Computed values

Formula, Space group, Case, measured, Functional, Remark, Result
Pd3Au2InSn2, Pmm2, -, -, SevenNet-0 (machine-learned potential), without LO-TO splitting, top zone-centre optical mode 171 cm-1
LuNi2B2C, "I4/mmm, #139", biaxially strained by +1% in the (110) plane, -, DFT (PBE), -, atomic volume 10.8 Å³/atom
ZrSiO4, "Pmma, #51", -, -, PBE0@PBE, -, calculated direct band gap 6.704 eV
FeCoPdNi, Pmmm, -, -, DFT (PBEsol), -, density of states within about 0.2 eV of the Fermi energy 0.766 states/eV per atom; average electron speed at the Fermi level 3.526 10⁵ m/s; electron spin polarization in an energy window around E_F -60.23 %; largest local spin magnetic moment μ_spin 2.895 μB
LiCuO, I4/mmm, -, -, MACE-MPA-0+D3(BJ) (machine-learned potential), -, min. optical phonon freq. at Γ (imag. as negative) 91.58 cm-1
Nb2WMo2, "R-3m, #166", "-3% biaxial strain in (0001), no Poisson relaxation", -, r2SCAN meta-GGA, doubtful, strain energy 54.91 meV per atom
Ti2Si3C5, "P3m1, #156", uniaxial strain ∥ [0001]: -0.5%, -, DFT (PBE), doubtful, hole eff. mass (directional harmonic avg.) 1.827 m₀
FeNiSbCl, P3m1, -, -, DFT (PBEsol), -, ρ 6.769 g/cm3; average nearest-neighbor distance 2.442 Å; lattice parameter a 3.346 Å; unit-cell parameter c 6.878 Å; average distance from the Cl site to its 6 nearest neighbors 2.614 Å
InGaAsSb, "I-4m2, #119", -, -, PBE+D3, -, calculated energy band gap 0.00 eV
RbGaSiO4, "P6_3, #173", in the RbAlSiO4 lattice, -, DFT (PBE), -, electron effective mass m* 0.46 m₀
SnO2, "P2_1, #4", -, SnO2 (P42/mnm): volume 11.92 Å³/atom (diffraction), MACE-MPA-0 (machine-learned potential), doubtful: it relaxed to a cell whose proportions differ from the given one's by over 8%, atomic volume 23.3 Å³/atom
orthorhombic WP2, -, applied [010]–[001] shear of +3.6%, -, optB88-vdW, -, density of states within about 0.2 eV of the Fermi energy 0.181 states/eV per atom
2H-Ag, -, -, -, SevenNet-l3i5 (machine-learned potential), without LO-TO splitting, top zone-centre optical mode 150 cm-1
Tm2Co3Ga9, Cmcm, -, -, DFT (PBE), 4f levels left out, "calculated band gap on the k-point mesh, which may exceed the true gap (0 if below 0.1 eV) 0.00 eV"
HfVO4, "Pmn2_1, #31", -, -, DFT-LDA, doubtful, density of states within about 0.4 eV of the Fermi energy 0.436 states/eV per atom; largest local spin magnetic moment μ_spin 0.882 μB; E − E(I-4m2) -0.03 meV per atom
In2GaAlAs4, "Pm, #6", biaxially strained by -1% in the (001) plane, -, vdW-DF, doubtful: the gap is so narrow that the bands may be crossed or inverted, calculated direct band gap 0.081 eV
AgBiO2, "P4mm, #99", -, -, r2SCAN meta-GGA, -, calculated direct band gap 0.617 eV
SnSe, -, "2D form, under an in-plane biaxial strain of +0.75%", -, PET-OMat-S (machine-learned potential), -, strain energy 1.194 meV per atom; mean normal membrane stress (tension positive) 0.540 N/m
Cs2CdSnBr5Cl, "Amm2, #38", -, -, DFT (PBE), -, electron effective mass m* 0.29 m₀
Ag4Bi3Sb, "P-6m2, #187", -, -, r2SCAN meta-GGA, -, density of states within about 0.2 eV of the Fermi energy 0.429 states/eV per atom
ZnCdTe2, "P-4m2, #115", biaxially strained by +1.2% in the (001) plane, -, DFT-LDA, -, atomic volume 29.8 Å³/atom
B2 AuZn, "Pm-3m, #221", -, a = 3.146 Å (B2 (CsCl type)), DFT (PBEsol), -, lattice parameter a 3.129 Å; ρ 14.22 g/cm3; average nearest-neighbor distance 2.710 Å; minimum first-shell distance around Zn 2.710 Å; longest Zn–X distance (X = first-shell neighbor) 2.710 Å
NbWMo2, "Fm-3m, #225", -, -, DFT (PBE), -, density of states within about 0.2 eV of the Fermi energy 0.480 states/eV per atom; average electron speed at the Fermi level 7.279 10⁵ m/s
InGaAlP3, P3m1, -, -, PBE0, -, calculated direct band gap 2.720 eV
CsCl-type ScAg, -, -, volume 19.86 Å³/atom (diffraction), DFT (PBEsol), -, atomic volume 19.3 Å³/atom
PtNiGeSi, "P2_1/m, #11", -, -, DFT (PBEsol), -, atomic volume 14.1 Å³/atom
Gd2Mo4Si5, Ibam, -, -, PBE+U, -, largest local spin magnetic moment μ_spin 6.910 μB
In3AlP2As2, "Pmm2, #25", biaxially strained by -1.5% in the (001) plane, -, DFT (PBE), -, strain energy 3.313 meV per atom; direction-averaged in-plane stress σ_ip (positive for tension) -1.351 GPa
PtCu4, Immm, -, -, DFT (PBE), doubtful: it includes the strain energy of another functional's geometry, enthalpy of formation -0.06 eV/atom
AlW, Cmmm, -, -, DFT-LDA, without LO-TO splitting, top zone-centre optical mode 366 cm-1
Nb4MoCN4, "R3m, #160", -, -, DFT (PBE), -, calculated energy band gap 0.00 eV
GeSi3, "P-4m2, #115", -, -, PET-MAD-S 1.6 (machine-learned potential), -, enthalpy of formation 0.00 eV/atom